[r2SCAN+rVV10] Fe2 Mo1 in P6_3/mmc, hexagonal: total magnetic moment per atom = 1.51 μB per atom
[PBE] C1 Hf1 N2 Ti2 in Imm2, orthorhombic, +1% uniaxial strain along [100], other dimensions held: mean density of states in a window of roughly ±0.2 eV centred on E_F = 0.365 states/eV per atom
[SevenNet-l3i5 (machine-learned potential)] Al2PAs in P3m1: mean atomic volume = 22.0 Å^3/atom
[rev-vdW-DF2] Ba2Ge2S3Se3 in C2/m: ρ_calc = 5.068 g cm⁻³, mean nearest-neighbour distance = 2.761 Å, lattice parameter a = 13.53 Å, b-axis lattice constant = 3.970 Å, lattice parameter c = 9.271 Å, conventional unit cell angle β = 97.82 °
[HSE06] Nb1 O4 V1 in P2/m, monoclinic (remark: not the ground state): total magnetic moment per atom = 0.00 μB per atom
[HSE06] Al1 N5 Sc4 in C2/m, monoclinic: calculated minimum direct band gap = 2.441 eV
[PBE] double perovskite MgPb2TeO6 in Fm-3m, cubic: average electron effective mass = 0.46 mₑ
[PBE+D3] MgZn2N2 in P-3m1: calculated VBM–CBM gap = 0.18 eV
[PBEsol] NaLiNb2O6 in R3, -1% biaxial strain in the (0001) plane: harmonic average of the effective mass of holes over crystal directions = 2.431 mₑ, strain energy E_s = 1.759 meV/atom, avg. in-plane stress (+ = tension) = -2.165 GPa
[PET-OMat-S (machine-learned potential)] Co4 Sc1 Si1 in P-6m2, hexagonal: mean atomic volume = 12.9 Å^3/atom
[PBEsol] B2 Co1 W2 in Immm, orthorhombic, +1% uniaxial strain along [100], other dimensions held: mean density of states in a window of roughly ±0.2 eV centred on E_F = 0.483 states/eV per atom, strain energy E_s = 1.754 meV/atom, tension-positive uniaxial stress = 5.743 GPa
[SevenNet-l3i5+D3(BJ) (machine-learned potential)] As2 Ca1 Ga1 Li1 in P3m1, trigonal, -3.6% biaxial strain in the (0001) plane: lowest zone-centre optic mode frequency (negative when imaginary) = 81.21 cm^-1
[PBE] ZrS2O6 in Pa-3: harmonic average of the effective mass of holes over crystal directions = 2.357 mₑ
[MACE-MPA-0+D3(BJ) (machine-learned potential)] Cu2 O1 in Pn-3m, cubic, -0.75% uniaxial strain along [001]: strain energy E_s = 0.067 meV/atom, tension-positive uniaxial stress = -0.229 GPa
[PET-OMat-S (machine-learned potential)] L12 LuGa3, +4.5% uniaxial strain along [111]: lowest zone-centre optic mode frequency (negative when imaginary) = 68.13 cm^-1
[PBEsol] Mn1 Te1 in P6_3/mmc, hexagonal, +0.5% biaxial strain in the (11-20) plane: mean atomic volume = 21.3 Å^3/atom [experimental value: unstrained Mn1 Te1 (Fm-3m): volume 26.73 Å³/atom (diffraction)]
[PET-OMAD-S+D3(BJ) (machine-learned potential)] demicheleite-(I) (BiSI): mean atomic volume = 27.2 Å^3/atom [experimental value: volume 29.62 Å³/atom (diffraction)]
[PBE] Li2 Nb1 O6 Ta1 in R-3, rhombohedral, +4.5% shear strain between [11-20] and [1-100]: calculated VBM–CBM gap = 2.75 eV
[PBE] As1 Os1 P1 in Pmn2_1, orthorhombic, at 2 GPa: calculated minimum direct band gap = 1.041 eV
[LDA] Ga4 S1 Se3 in P3m1, trigonal: average electron effective mass = 0.14 mₑ
[PBE] RuNiSi4 in R-3m (remark: doubtful: it includes the strain energy of another functional's geometry): enthalpy of formation = -0.31 eV atom⁻¹
[r2SCAN] HfSnSi2O8 in P3, at 4 GPa: harmonic average of the effective mass of holes over crystal directions = 2.688 mₑ
[EAM (force field)] AgCu2Al in F-43m: C11 = 76.22 GPa, C12 = 108.1 GPa, C44 = 39.73 GPa
[r2SCAN] BaSrTi2O6 in P4/mmm (remark: doubtful: it includes the strain energy of another functional's geometry): enthalpy of formation = -3.43 eV atom⁻¹